{"compound": "fragmentation of gaseous MoFCl⁺ to MoCl⁺ and a neutral F atom", "method": "ωB97M-V//ωB97X-D3(BJ)", "remark": "not checked against measurements", "energy change on dissociation at 0 K [eV]": 4.35}
{"compound": "dissociative (e,2e) reaction of gas-phase MoClBr2 leading to neutral MoClBr and the Br⁺ ion", "method": "CCSD(T)//ωB97X-D3(BJ)", "remark": "not checked against measurements", "thermochemical onset at 0 K [eV]": 14.97}
{"compound": "isolated Fe⁰–Xe⁰ atom pair", "system": "most stable electronic state found, plus sign indicates excess positive charge on the Xe side", "method": "scalar-relativistic r2SCAN", "dipole moment μ at an interatomic distance of 0.7 Å [D]": 0.42, "dipole moment μ at an interatomic distance of 0.8 Å [D]": 2.08, "dipole moment μ at an interatomic distance of 0.9 Å [D]": 0.39, "dipole moment μ at an interatomic distance of 1 Å [D]": 0.17, "dipole moment μ at an interatomic distance of 1.1 Å [D]": 0.52, "dipole moment μ at an interatomic distance of 1.2 Å [D]": 0.01}
{"compound": "reaction Ru(dmbd)(CO)2* → Ru(CO)2* + dmbd* on Ru(10-15)", "system": "dmbd: 2,3-dimethylbutadiene", "method": "rev-vdW-DF2", "remark": "this method puts whole depositions too far uphill; a bond is so stretched that an adsorbate may be little more than its pieces", "reaction energy at infinite separation of the adsorbed species [eV]": -0.16}
{"compound": "hydroxylated monoclinic ZrO2(-111), with 4.5 bridging OH per nm²", "system": "full inhibitor layer of butanethiol (bound by BuSH + OH* → C4H9S* + H2O), 1.33 nm² cell, 3.0 molecules per nm²", "method": "r2SCAN+rVV10", "remark": "this method missed its lab check on layers' densities and losses", "mean ΔE_rxn per molecule [eV]": -0.24, "adsorption reaction energy of the weakest-bound molecule in the layer (negative = exothermic) [eV]": -0.01}
{"compound": "the reaction CH3NH2* → CH3* + NH2* on Si-terminated tetragonal MoSi2(112)", "method": "rev-vdW-DF2", "remark": "this method missed its lab check", "activation barrier relative to the adsorbed reactant [eV]": 1.65, "transition-state energy referenced to the vapour-phase reactant [eV]": 0.40}
{"compound": "(In, Sb) co-doped rutile TiO2 with 1 In and 1 Sb on Ti sites in 8 formula units", "system": "lowest-energy arrangement identified, zero stress, space group Cm (No. 8), axes of the ideal rutile cell with a ≤ b", "method": "LDA", "remark": "not checked against measurements; undoped rutile TiO2 comes out much too soft; includes local shifts around the defects", "mean Ti polar displacement along the a axis [angstrom]": 0.032, "average polar displacement of Ti along b [angstrom]": 0.032, "average polar displacement of Ti along c [angstrom]": 0.055}
{"compound": "atomic N on the stepped Mo(321) surface", "system": "1.8 nitrogen atoms per square nanometre, energetically most favourable site", "method": "rev-vdW-DF2", "Δz of N from the topmost clean-surface atoms (positive outward) [angstrom]": 0.02, "d_min(N–Mo) [angstrom]": 2.04, "net Bader charge of N [e]": -1.24}
{"compound": "gas-phase reaction SiF4(NCMe) → SiF4 + MeCN", "system": "NCMe: acetonitrile", "method": "r2SCAN-D4//PBE0-D3(BJ)", "remark": "not checked against measurements; a ligand is only loosely held", "bond dissociation energy at 298 K (as an enthalpy) [kJ mol⁻¹]": 12.4}
{"compound": "gaseous RuCp2", "system": "name: bis(cyclopentadienyl)ruthenium", "method": "binary-encounter-Bethe (BEB) theory on Hartree-Fock orbitals with an ωB97M-V threshold", "remark": "not checked against measurements; Hartree-Fock's electronic state may differ from DFT's", "total ionisation cross section σ_ion for 50 eV electrons [Å²]": 27.0, "total ionisation cross section σ_ion for 70 eV electrons [Å²]": 28.2, "total ionisation cross section σ_ion for 100 eV electrons [Å²]": 27.4, "total ionisation cross section σ_ion for 200 eV electrons [Å²]": 21.7, "total ionisation cross section σ_ion for 500 eV electrons [Å²]": 12.7, "total ionisation cross section σ_ion for 1000 eV electrons [Å²]": 7.72}
{"compound": "isolated Zn atom on a suspended pristine 1T-HfSe2 monolayer", "method": "rev-vdW-DF2 on r2SCAN+rVV10 geometries", "remark": "not checked against measurements; may not be converged", "penetration barrier through the sheet from the landing site [eV]": 2.55}
{"compound": "SiH3(NMe2) adsorbed on fluorinated rutile TiO2(110), with 5.2 terminal F and 5.2 bridging F per nm²", "system": "coverage 0.87 per nm², reacted: its Si on 2 F, rearranged, and in the adsorbate 1 Si-H bond opened and 1 N-H bond formed", "method": "rev-vdW-DF2//r2SCAN+rVV10", "remark": "not checked against measurements; electrons probably enter the slab's conduction band, so it's sensitive to the cell and method; depends on the slab's thickness; the surface is metastable, as it has a lower form; other products may be lower", "energy of reactive adsorption from the gas phase, negative for exothermic adsorption [eV]": -3.24}
{"compound": "Σ3 (112)[1-10] symmetric tilt grain boundary of CsCl-structured NiAl with substitutional Ru on Ni sites", "system": "segregant areal density 1.24 nm^-2", "method": "LAK + Landauer transport", "remark": "the same calculation in r2SCAN missed its lab check on pure metals' clean boundaries; may not be converged", "solute-induced increase in specific grain boundary resistance [fΩ m²]": 0.105, "Sharvin-corrected specific resistance [fΩ m²]": 0.411, "mean electron reflection probability [%]": 30.1, "ballistic Landauer conductance per unit area [×10¹⁵ S/m²]": 0.7312}
{"compound": "the gas-phase dissociative ionization e⁻ + IO2 → IO + O⁺ + 2 e⁻", "method": "B2GP-PLYP-D3(BJ)//ωB97X-D3(BJ)", "remark": "not checked against measurements", "thermochemical onset at 0 K [eV]": 16.21}
{"compound": "Cl-elimination step SiCl2OCH(CH2N(CH3)2)(CH3)(ad) → SiClOCH(CH2N(CH3)2)(CH3)(ad) + Cl(ad) on the Ni termination of δ-Ni2Si(100) (axis convention b < a < c)", "method": "harmonic transition-state theory on optB88-vdW//rev-vdW-DF2", "remark": "the same calculation in rev-vdW-DF2 missed its lab check on barriers", "log10 of the rate constant of the forward reaction in s⁻¹ at 200 °C": 10.1, "log10 of the rate constant of the forward reaction in s⁻¹ at 300 °C": 10.6, "log10 of the rate constant of the forward reaction in s⁻¹ at 400 °C": 10.9, "log10 of the reverse rate constant in s⁻¹ at 300 °C, per site at unit coverages": 8.9}
{"compound": "F-for-O substitution in amorphous In-Zn oxide with 2 In to every 1 Zn", "system": "O site with Zn–O = 1.98 Å and In–O = 2.12, 2.12, 2.59 Å before defect formation", "method": "HSE06", "remark": "a learned potential made the glass; not checked against measurements; one site in one model", "incorporation energy of ½F2 into the O vacancy (initial charge 0, final charge +1, Fermi energy at the CBM, negative if exothermic) [eV]": -5.88, "incorporation energy of ½F2 into the O vacancy (initial charge +2, final charge +1, Fermi energy at the CBM, negative if exothermic) [eV]": -4.29}
{"compound": "InGaZnO4 (amorphous, low density, 5.24 g/cm³)", "system": "Zn atom (bonded to 4 O at 1.90 to 2.02 Å), melt-quench model no. 5, without defects", "method": "HSE06 on r2SCAN geometries", "remark": "such values missed their lab check; a learned potential made the glass", "C_Q (e²qQ/h) of ⁶⁷Zn [MHz]": -18.0}
{"compound": "ScOs2", "space_group": "P63/mmc", "method": "RPBE", "a-axis lattice constant [angstrom]": 5.2374, "lattice constant c [angstrom]": 8.5956, "experimental value": "a = 5.179, c = 8.484 Å (hexagonal Laves C14, MgZn2-type, 300 K, powder XRD)"}
{"compound": "Si(110), with one F on each top Si atom", "system": "etch step (*Si)(*SiF)2SiF + MeOH(g) → (*Si)(*SiF)2Si(OCH3) + HF(g) (MeOH replacing F), 1.25 nm² cell", "method": "r2SCAN+rVV10", "remark": "this method missed its lab check on barriers", "activation barrier relative to the adsorbed reactants [eV]": 1.19, "transition state energy ETS referenced to the free reactants [eV]": 0.62, "energy barrier for the back reaction from the adsorbed product complex [eV]": 0.52, "effective barrier (largest energy rise from an earlier to a later state along the pathway, including desorption) [eV]": 1.19}
{"compound": "midpoint geometry between the AbA-BcB and AbA-CaC stacking orders of R-type bilayer MoS2", "system": "out-of-plane pressure of 0.5 GPa, stacking labeled bottom to top, anions in uppercase", "method": "r2SCAN+rVV10", "remark": "not checked against measurements", "stacking energy (enthalpy) relative to AbA BcB [meV per unit cell]": 17.31, "interlayer spacing d (between the facing atomic planes) [angstrom]": 3.148}
{"compound": "amorphous oxide with a metal composition of In:Ga:Zn = 5:1:6", "system": "O atom (bonded to 4 Zn at 1.95 to 2.03 Å), melt-quench model no. 1, without defects", "method": "LAK on r2SCAN geometries", "remark": "such values missed their lab check; a learned potential made the glass", "¹⁷O C_Q [MHz]": -3.70}
{"compound": "Cu2Al3", "space_group": "P-3m1", "system": "jump of one matrix copper atom into an adjacent vacant copper site, d = 2.85 Å, Δ(x, y, z) = (0.33, 0.67, 0.32) in fractional coordinates", "method": "r²SCAN", "remark": "not checked against measurements; another atom leaves its site on the way; the jump passes through an intermediate minimum", "migration barrier [eV]": 2.37}
{"compound": "isolated Ir adatom on the bare AlN(10-10) surface", "method": "PBEsol", "remark": "the same calculation in r2SCAN+rVV10 missed its lab check on barriers; assumes that the spin changes freely along the path", "hopping barrier along the easiest diffusion direction [eV]": 0.559, "activation energy for adatom hopping in the second easiest direction [eV]": 1.846}
{"compound": "N-doped Σ9 (114)[1-10] symmetric tilt grain boundary of fcc Ir", "system": "site of lowest segregation energy, one solute atom per 1.25 nm²", "method": "r²SCAN", "r_min(N–Ir) measured from the solute [angstrom]": 2.02, "Bader charge on the N solute atom [e]": -0.94, "volume of the Voronoi polyhedron around the N solute [Å^3]": 10.8}